DFT results

Formula; Space group; System; Theory; Remark; Result; measured
α-Sn; Fd3̄m; +1% (001) biaxial strain; GGA-PBE; -; V/N 37.2 Å^3/atom; unstrained Sn (Fd-3m): volume = 34.19 Å³/atom (diffraction)
Fe3In2; R-3m; +1% biaxial strain in the (0001) plane, other dimensions held; vdW-DF-C09; -; calculated electronic band gap 0.00 eV; -
HfZrMo₂O₈; C222; -; GGA-PBEsol; -; "near-Fermi-level density of states (DOS, window half-width ≈ 0.4 eV) 0.347 states/eV per atom; degree of spin polarisation around EF 69.53 %; largest atomic spin magnetic moment 1.403 μ_B"; -
W2MoCrC4; Pmm2; -0.5% biaxial strain in the (001) plane; GGA-PBEsol; -; "distance from chromium to the furthest atom in its first coordination sphere 2.117 Å; out-of-plane strain normal to (001) 0.323 %"; -
Ga₂SbAs; Pmn2₁; -; PET-OMat-S (machine-learned potential); -; enthalpy of formation -0.22 eV atom⁻¹; -
Hf₃Ta₃Al₆C₁₀; P3̄m1; -; SevenNet-l3i5 (machine-learned potential); -; enthalpy of formation -0.51 eV atom⁻¹; -
MnPbSTe; R3m; -; MACE-MPA-0 (machine-learned potential); "not the ground state; doubtful: it relaxed to a cell whose proportions differ from the given one's by over 8%; without LO-TO splitting"; highest phonon wavenumber at q = 0 (without LO–TO splitting) 280 cm⁻¹; -
rhombohedral perovskite BiAlO₃; -; -; GGA-PBEsol; -; V/N 11.1 Å^3/atom; -
Ta₃NbC₄; C2/m; uniaxial strain ε = -0.8% along [010]; WC; -; calculated electronic band gap 0.00 eV; -
NiAuSn₈; C222; uniaxial strain ε = -2.25% along [010]; GGA-PBEsol; -; "near-Fermi-level density of states (DOS, window half-width ≈ 0.2 eV) 0.378 states/eV per atom; σ_uniaxial (tensile > 0) -2.091 GPa"; -
AlB₃N₄; P3m1; +2% (112̄0) biaxial strain; PET-MAD-S 1.6 (machine-learned potential); -; V/N 7.3 Å^3/atom; -
Ga₂AlP₂As; I4̄m2; lattice fixed to that of In₂AlP₂As; GGA-PBEsol; -; calculated electronic band gap 0.52 eV; -